## SrHfI<sub>2</sub> (P-3m1, no. 164)
SevenNet-l3i5 (machine-learned potential) results
arithmetic mean of the Voigt and Reuss shear moduli: 25.22 GPa
isotropic Young's modulus in the Voigt–Reuss–Hill (VRH) scheme: 63.93 GPa
elastic stiffness coefficient c<sub>11</sub>: 78.64 GPa
elastic stiffness coefficient c<sub>12</sub>: 34.37 GPa
elastic stiffness coefficient c<sub>13</sub>: 27.86 GPa
elastic stiffness coefficient c<sub>33</sub>: 75.41 GPa

## cubic strontium titanium trioxide
rigid-ion Morse (force field) results
arithmetic mean of the Voigt and Reuss shear moduli: 96.32 GPa
isotropic Young's modulus in the Voigt–Reuss–Hill (VRH) scheme: 242.8 GPa
elastic stiffness coefficient c<sub>11</sub>: 255.1 GPa
elastic stiffness coefficient c<sub>12</sub>: 125.9 GPa
elastic stiffness coefficient c<sub>44</sub>: 125.9 GPa
experiment: shear modulus 112.8 GPa (pulse-echo ultrasonics at ambient conditions), Young's modulus 285 GPa, C11 311.6 GPa (cubic perovskite, single crystal, 295 K, resonant ultrasound spectroscopy), C12 102 GPa (cubic, single crystal, 298 K), C44 125 GPa (cubic perovskite, resonant ultrasound spectroscopy)

## CuPt-ordered GaAlAs<sub>2</sub>
PBEsol results
arithmetic mean of the Voigt and Reuss shear moduli: 41.21 GPa
isotropic Young's modulus in the Voigt–Reuss–Hill (VRH) scheme: 103.5 GPa
ν (Hill average): 0.256
Vickers hardness predicted by an empirical model: 6.222 GPa
polycrystalline longitudinal sound velocity: 5.287 km/s

## R8 elemental silicon (R-3, no. 148)
spline MEAM (force field) results
remark: doubtful: this method may have relaxed the cell to another structure than the given one
arithmetic mean of the Voigt and Reuss shear moduli: 108.0 GPa
isotropic Young's modulus in the Voigt–Reuss–Hill (VRH) scheme: 277.0 GPa
relative energy (diamond lattice taken as zero): 75.50 meV per atom
ν (Hill average): 0.283
Vickers hardness predicted by an empirical model: 16.30 GPa
polycrystalline longitudinal sound velocity: 11.42 km/s
experiment: Si (Fd-3m): shear modulus 65.97 GPa (298 K), Young's modulus 179 GPa, longitudinal speed of sound 9.04 km/s; Si (cubic, Fd-3m): Knoop hardness 1150 kgf/mm², or 11.28 GPa (298 K); Si (diamond cubic, Fd-3m): Poisson's ratio 0.28 (300 K, (100) orientation)